DFT results

CdMnSe2 (R3m) / PBEsol (remark: not the ground state) / net magnetization 1.25 μB per atom
ZrSeTe (#11) / MS2 / calculated Eg 0.00 eV
Pb3Ge5Se2Te6 (Cm), -0.5% uniaxial strain along [100] / PET-OMat-S (machine-learned potential) / atomic volume 30.1 Å³/atom
Rb2Sn2AsBi (#156) / SevenNet-l3i5 (machine-learned potential) / atomic volume 38.6 Å³/atom
Ag2As2SeS5 (Cm), at 3 GPa / r²SCAN / mean density of states in a window of roughly ±0.2 eV centred on EF 0.399 states/eV per atom
SrMoWS6 (#15) / PET-OMAD-S (machine-learned potential) / formation energy -0.86 eV/atom
Y2S2Te (#164) / WC / conduction-band effective mass 0.60 m0
Cs2GeClBr3 (Immm) / HSE06 / calculated lowest direct bandgap 1.953 eV / directionally averaged hole effective mass (harmonic mean) 0.220 m0
PbMgS2 (#156), at 8 GPa / GLLB-SC / calculated Eg 1.92 eV
MnRu2Li (R-3m), at 12 GPa / PBEsol+DMFT / maximum PM-phase persistent d-shell moment 1.088 μ_B / largest instantaneous d-shell magnetic moment 2.265 μ_B / QP mass enhancement 1.844
ramsdellite-type titanium dioxide, uniaxial strain ∥ [001]: +1.2% / r²SCAN / calculated Eg 2.96 eV [expt.: unstrained TiO2 (anatase, I41/amd): band gap = 3.2 eV]
CsRb2Ag3As2 (R-3m), -1.5% biaxial strain in the (0001) plane / HSE06 / calculated Eg 1.93 eV
BaTaIrO6 (#149) / LDA (remark: doubtful: it includes the strain energy of another functional's geometry) / formation energy -2.35 eV/atom
NbPd2Au (#166) / LAK (remark: doubtful: it includes the strain energy of another functional's geometry) / formation energy -0.10 eV/atom
CdBr3 (C2) / r²SCAN (remark: doubtful: it relaxed to a cell whose proportions differ from the given one's by over 8%) / directionally averaged hole effective mass (harmonic mean) 2.301 m0
CrRu6Sn (P4/mmm) / BLYP+SOC / mean density of states in a window of roughly ±0.2 eV centred on EF 1.290 states/eV per atom